YbCu4In (F-43m): theory against experiment

Band gap. In the lab it is 0 eV (C15b (AuBe5 type), a metal, no gap). Calculations give 0.00 eV with r2SCAN meta-GGA and 0.00 eV with GGA-PBE.

Bulk modulus. In the lab it is 100 GPa (300 K). Calculations give 108 GPa with r2SCAN meta-GGA.

Volume. In the lab it is 15.28 Å³/atom (diffraction). Calculations give 15.88 Å³/atom with GGA-PBE and 15.26 Å³/atom with r2SCAN meta-GGA.

Lattice constant a. Experiment gives 7.157 Å (diffraction) and 7.158 Å (powder XRD). Calculations give 7.154 Å with r2SCAN meta-GGA.